First-principles data

crystal, space group, case, functional, remark, result, expt.
CuSe, No. 216, -, PBEsol, -, heat of formation -0.10 eV atom⁻¹, "CuSe (P63/mmc): formation enthalpy = -39.6 kJ/mol, or -0.205 eV per atom (at 298 K, by calorimetry)"
ordered Sc0.25Al0.75N, No. 8, -, HSE06, -, calculated maximum bandgap in the neighbourhood of the Fermi energy 4.729 eV; calculated energy gap between occupied and unoccupied states 4.729 eV, -
CsCl, -, "thin (110)-oriented layer, ca. 8 Å thick, outermost cesium exchanged for rubidium", PBE, -, E_vac − E_VBM 5.60 eV, -
BiAsO4, P21/c, "neutral H interstitial, 24-atom cell", PBE, -, total spin moment ms of the cell 1 μB; largest on-site spin moment 0.224 μB, -
orthorhombic perovskite ZrSrO3, No. 62, "F dopant on an O site (F_O) (site 2 of 2), with 4.17% fluorine", PBE, doubtful, total spin moment ms of the cell 0.374 μB; largest on-site spin moment 0.025 μB, -
ordered Sc0.5Ga0.5N, No. 156, -, AM05, -, calculated maximum bandgap in the neighbourhood of the Fermi energy 2.235 eV; calculated energy gap between occupied and unoccupied states 2.235 eV, -
ordered BeHf0.25Ti0.75Si, No. 10, -, PBEsol, -, lattice parameter a 6.356 Å; lattice parameter b 3.668 Å; c 6.576 Å, -
Ti2ZrO, No. 65, "(100) surface, 11.7 Å thin film", PBEsol, -, electronic DOS in a window of about ±0.2 eV centered on the Fermi energy 0.993 states/eV per atom, -